Simulation summary

According to PET-OMAD-S (machine-learned potential), Si2N2O (Cmc21) (+1.5% biaxial strain in the (001) plane) has an orientation-averaged phonon thermal conductivity at 300 K of 75.06 W/mK and a mean phonon thermal conductivity κph at 300 K, excluding phonon-isotope scattering of 76.28 W/mK.

According to PET-OMat-S (machine-learned potential), Ge3Si (R-3m) has an orientation-averaged phonon thermal conductivity at 300 K of 36.76 W/mK, a 300 K lattice thermal conductivity (LTC) transverse to the c axis of 41.78 W/mK, a lattice thermal conductivity parallel to c (300 K) of 26.71 W/mK and a mean phonon thermal conductivity κph at 300 K, excluding phonon-isotope scattering of 40.94 W/mK.

At the PET-MAD-S 1.6 (machine-learned potential) level, 2H-CuAlO2 (P63/mmc) (at 4 GPa) shows an orientation-averaged phonon thermal conductivity at 300 K of 66.05 W/mK, a 300 K lattice thermal conductivity (LTC) transverse to the c axis of 64.19 W/mK, a lattice thermal conductivity parallel to c (300 K) of 69.76 W/mK and a mean phonon thermal conductivity κph at 300 K, excluding phonon-isotope scattering of 67.25 W/mK. Measurements on CuAlO2 (delafossite, R-3m) at ambient pressure find a thermal conductivity of 3.5 W/(m K) (298 K) and a thermal conductivity of 3.5 W/(m K) (298 K, bulk material).

At the PET-OMAD-S (machine-learned potential) level, ordered Mg0.5Zn0.5O (I41/amd) (at a pressure of 7.5 GPa) shows an orientation-averaged phonon thermal conductivity at 300 K of 17.19 W/mK, a 300 K lattice thermal conductivity (LTC) transverse to the c axis of 16.85 W/mK, a lattice thermal conductivity parallel to c (300 K) of 17.87 W/mK and a mean phonon thermal conductivity κph at 300 K, excluding phonon-isotope scattering of 17.49 W/mK.

At the PET-OMat-S (machine-learned potential) level, Sr2GeO4 (Fddd) shows an orientation-averaged phonon thermal conductivity at 300 K of 4.198 W/mK and a mean phonon thermal conductivity κph at 300 K, excluding phonon-isotope scattering of 4.215 W/mK.

According to DFT (r2SCAN), wurtzite zinc selenide (P63mc) ((11-20) biaxial strain, ε = +2%) has an orientation-averaged phonon thermal conductivity at 300 K of 14.09 W/mK, a 300 K lattice thermal conductivity (LTC) transverse to the c axis of 13.83 W/mK, a lattice thermal conductivity parallel to c (300 K) of 14.61 W/mK and a mean phonon thermal conductivity κph at 300 K, excluding phonon-isotope scattering of 15.01 W/mK. Experimentally, unstrained ZnSe (cubic, F-43m) has a thermal conductivity of 18 W/(m K) (single crystal). Experimentally, unstrained ZnSe (sphalerite, F-43m) has a thermal conductivity of 19 W/(m K).

At the PET-MAD-S 1.6 (machine-learned potential) level, wurtzite cadmium selenide ([1-100], [0001] shear strain component = +2.25%) shows an orientation-averaged phonon thermal conductivity at 300 K of 6.704 W/mK, a 300 K lattice thermal conductivity (LTC) transverse to the c axis of 6.635 W/mK, a lattice thermal conductivity parallel to c (300 K) of 6.842 W/mK and a mean phonon thermal conductivity κph at 300 K, excluding phonon-isotope scattering of 6.856 W/mK. In the lab, unstrained CdSe (P63mc) shows a thermal conductivity of 9 W/(m K) (295 K). In the lab, unstrained CdSe (hexagonal, P63mc) shows a thermal conductivity of 6.9 W/(m K) (single crystal, along c). In the lab, unstrained CdSe (hexagonal, point group 6mm, P63mc) shows a thermal conductivity of 6.2 W/(m K) (single crystal, in the basal plane, 293 K).

At the DFT (r2SCAN) level, NaSrAs (sodium strontium arsenide) (F-43m) shows an orientation-averaged phonon thermal conductivity at 300 K of 3.502 W/mK and a mean phonon thermal conductivity κph at 300 K, excluding phonon-isotope scattering of 3.505 W/mK.

According to DFT-PBEsol, 2H-AgGaO2 (P63/mmc) has an orientation-averaged phonon thermal conductivity at 300 K of 22.52 W/mK, a 300 K lattice thermal conductivity (LTC) transverse to the c axis of 20.16 W/mK, a lattice thermal conductivity parallel to c (300 K) of 27.24 W/mK and a mean phonon thermal conductivity κph at 300 K, excluding phonon-isotope scattering of 22.82 W/mK.

At the PET-MAD-S 1.6 (machine-learned potential) level, ordered In0.25Ga0.25Al0.5P (P-4m2) shows an orientation-averaged phonon thermal conductivity at 300 K of 28.58 W/mK, a 300 K lattice thermal conductivity (LTC) transverse to the c axis of 33.46 W/mK, a lattice thermal conductivity parallel to c (300 K) of 18.83 W/mK and a mean phonon thermal conductivity κph at 300 K, excluding phonon-isotope scattering of 28.94 W/mK.

According to DFT-PBEsol, normal spinel magnesium orthostannate has an orientation-averaged phonon thermal conductivity at 300 K of 25.78 W/mK and a mean phonon thermal conductivity κph at 300 K, excluding phonon-isotope scattering of 26.93 W/mK.

At the DFT-PBEsol level, Mg2ZnTe3 (magnesium zinc telluride) (Cmc21) shows an orientation-averaged phonon thermal conductivity at 300 K of 6.488 W/mK and a mean phonon thermal conductivity κph at 300 K, excluding phonon-isotope scattering of 6.651 W/mK.

According to PET-MAD-S 1.6 (machine-learned potential), Zn2TeSe (P-4m2) has an orientation-averaged phonon thermal conductivity at 300 K of 15.94 W/mK, a 300 K lattice thermal conductivity (LTC) transverse to the c axis of 16.29 W/mK, a lattice thermal conductivity parallel to c (300 K) of 15.25 W/mK and a mean phonon thermal conductivity κph at 300 K, excluding phonon-isotope scattering of 16.69 W/mK.

According to DFT (r2SCAN), greenockite (cadmium sulfide) has an orientation-averaged phonon thermal conductivity at 300 K of 14.75 W/mK, a 300 K lattice thermal conductivity (LTC) transverse to the c axis of 14.61 W/mK, a lattice thermal conductivity parallel to c (300 K) of 15.03 W/mK and a mean phonon thermal conductivity κph at 300 K, excluding phonon-isotope scattering of 15.54 W/mK. When it is measured, the thermal conductivity is 15.9 W/(m K) (hexagonal, single crystal, 298 K), the thermal conductivity is 14 W/(m K) (greenockite, in the basal plane) and the thermal conductivity is 0.2 W/(cm K) (wurtzite, along c).

At the PET-OMAD-S+D3(BJ) (machine-learned potential) level, Na2AgAs (sodium silver arsenide) (Cmcm) shows an orientation-averaged phonon thermal conductivity at 300 K of 1.864 W/mK and a mean phonon thermal conductivity κph at 300 K, excluding phonon-isotope scattering of 1.866 W/mK.

According to PET-OMat-S (machine-learned potential), ScAuO2 (P63/mmc) (-1% biaxial strain in the (0001) plane) has an orientation-averaged phonon thermal conductivity at 300 K of 15.18 W/mK, a 300 K lattice thermal conductivity (LTC) transverse to the c axis of 12.86 W/mK, a lattice thermal conductivity parallel to c (300 K) of 19.82 W/mK and a mean phonon thermal conductivity κph at 300 K, excluding phonon-isotope scattering of 15.18 W/mK.

At the DFT-PBEsol level, K3OI (P4/mmm) shows an orientation-averaged phonon thermal conductivity at 300 K of 0.742 W/mK and a mean phonon thermal conductivity κph at 300 K, excluding phonon-isotope scattering of 0.743 W/mK.

According to PET-MAD-S 1.6+D3(BJ) (machine-learned potential), chalcopyrite CuBS2 (+4.5% axial strain in the [001] direction) has an orientation-averaged phonon thermal conductivity at 300 K of 11.70 W/mK, a 300 K lattice thermal conductivity (LTC) transverse to the c axis of 10.90 W/mK, a lattice thermal conductivity parallel to c (300 K) of 13.29 W/mK and a mean phonon thermal conductivity κph at 300 K, excluding phonon-isotope scattering of 11.86 W/mK.

According to DFT (r2SCAN), the Li-Hf-Rh-Sn compound LiHfRhSn (F-43m) has an orientation-averaged phonon thermal conductivity at 300 K of 16.88 W/mK and a mean phonon thermal conductivity κph at 300 K, excluding phonon-isotope scattering of 18.13 W/mK.

At the PET-OMAD-S (machine-learned potential) level, ScInAlN3 (scandium indium aluminum nitride) (P3m1) (at a pressure of 2 GPa) shows an orientation-averaged phonon thermal conductivity at 300 K of 9.777 W/mK, a 300 K lattice thermal conductivity (LTC) transverse to the c axis of 10.10 W/mK, a lattice thermal conductivity parallel to c (300 K) of 9.129 W/mK and a mean phonon thermal conductivity κph at 300 K, excluding phonon-isotope scattering of 9.785 W/mK.

According to DFT-PBEsol, zinc-blende GaSb (F-43m) has an orientation-averaged phonon thermal conductivity at 300 K of 32.05 W/mK and a mean phonon thermal conductivity κph at 300 K, excluding phonon-isotope scattering of 32.91 W/mK. As measured, GaSb (F-43m) has a thermal conductivity of 33 W/(m K) (zincblende, 298 K).

At the PET-MAD-S 1.6 (machine-learned potential) level, beta-silicon nitride (P63/m) shows an orientation-averaged phonon thermal conductivity at 300 K of 165.1 W/mK, a 300 K lattice thermal conductivity (LTC) transverse to the c axis of 109.4 W/mK, a lattice thermal conductivity parallel to c (300 K) of 276.3 W/mK and a mean phonon thermal conductivity κph at 300 K, excluding phonon-isotope scattering of 172.9 W/mK. When Si3N4 (P63/m) is measured, the thermal conductivity is 0.3 W/(cm K), or 30 W/(m K) (β, ceramic, 298 K, hot-pressed), the thermal conductivity is 69 W/(m K) (in the basal plane, 300 K) and the thermal conductivity is 180 W/(m K) (along c, 300 K).

According to PET-OMat-S (machine-learned potential), AlB2As3 (I-4m2) (at a pressure of 5 GPa) has an orientation-averaged phonon thermal conductivity at 300 K of 92.69 W/mK, a 300 K lattice thermal conductivity (LTC) transverse to the c axis of 110.4 W/mK, a lattice thermal conductivity parallel to c (300 K) of 57.26 W/mK and a mean phonon thermal conductivity κph at 300 K, excluding phonon-isotope scattering of 94.26 W/mK.

According to DFT (r2SCAN), MgLu2TiO6 (magnesium lutetium titanium oxide) (R-3) (remark: doubtful: two programs disagree under PBEsol) has an orientation-averaged phonon thermal conductivity at 300 K of 2.804 W/mK, a 300 K lattice thermal conductivity (LTC) transverse to the c axis of 2.966 W/mK, a lattice thermal conductivity parallel to c (300 K) of 2.482 W/mK and a mean phonon thermal conductivity κph at 300 K, excluding phonon-isotope scattering of 2.816 W/mK.

According to PET-OMat-S (machine-learned potential), monoclinic lanthanum disulfide has an orientation-averaged phonon thermal conductivity at 300 K of 2.538 W/mK and a mean phonon thermal conductivity κph at 300 K, excluding phonon-isotope scattering of 2.545 W/mK.

According to DFT (r2SCAN), HfSiC2 (P63mc) (at a pressure of 2.5 GPa) (remark: doubtful: two programs disagree under PBEsol) has an orientation-averaged phonon thermal conductivity at 300 K of 39.69 W/mK, a 300 K lattice thermal conductivity (LTC) transverse to the c axis of 46.05 W/mK, a lattice thermal conductivity parallel to c (300 K) of 26.95 W/mK and a mean phonon thermal conductivity κph at 300 K, excluding phonon-isotope scattering of 40.85 W/mK.

At the PET-OMat-S (machine-learned potential) level, ordered In0.625Ga0.375Sb (I-4m2) shows an orientation-averaged phonon thermal conductivity at 300 K of 7.608 W/mK, a 300 K lattice thermal conductivity (LTC) transverse to the c axis of 7.512 W/mK, a lattice thermal conductivity parallel to c (300 K) of 7.802 W/mK and a mean phonon thermal conductivity κph at 300 K, excluding phonon-isotope scattering of 7.650 W/mK.

According to DFT-PBEsol, Zr3SiO8 (I-42m) (remark: doubtful: two programs disagree under PBEsol) has an orientation-averaged phonon thermal conductivity at 300 K of 3.647 W/mK, a 300 K lattice thermal conductivity (LTC) transverse to the c axis of 3.902 W/mK, a lattice thermal conductivity parallel to c (300 K) of 3.138 W/mK and a mean phonon thermal conductivity κph at 300 K, excluding phonon-isotope scattering of 3.662 W/mK.

At the rev-vdW-DF2 level, ZrS2 (P63mc) shows an orientation-averaged phonon thermal conductivity at 300 K of 10.11 W/mK, a 300 K lattice thermal conductivity (LTC) transverse to the c axis of 13.87 W/mK, a lattice thermal conductivity parallel to c (300 K) of 2.576 W/mK and a mean phonon thermal conductivity κph at 300 K, excluding phonon-isotope scattering of 10.27 W/mK. In the lab, ZrS2 (P-3m1) shows a thermal conductivity of 2.22 W/(m K).

According to PET-OMat-S (machine-learned potential), Rb2Mg2AsBi (P4mm) (remark: doubtful) has an orientation-averaged phonon thermal conductivity at 300 K of 1.354 W/mK, a 300 K lattice thermal conductivity (LTC) transverse to the c axis of 1.743 W/mK, a lattice thermal conductivity parallel to c (300 K) of 0.577 W/mK and a mean phonon thermal conductivity κph at 300 K, excluding phonon-isotope scattering of 1.365 W/mK.

According to DFT-PBEsol, ordered Zn0.25Cd0.75Se (P-43m) has an orientation-averaged phonon thermal conductivity at 300 K of 5.871 W/mK and a mean phonon thermal conductivity κph at 300 K, excluding phonon-isotope scattering of 6.008 W/mK.

According to PET-OMat-S+D3(BJ) (machine-learned potential), SrMg5N2Sb2 (I4/mmm) has an orientation-averaged phonon thermal conductivity at 300 K of 3.909 W/mK, a 300 K lattice thermal conductivity (LTC) transverse to the c axis of 4.228 W/mK, a lattice thermal conductivity parallel to c (300 K) of 3.271 W/mK and a mean phonon thermal conductivity κph at 300 K, excluding phonon-isotope scattering of 3.951 W/mK.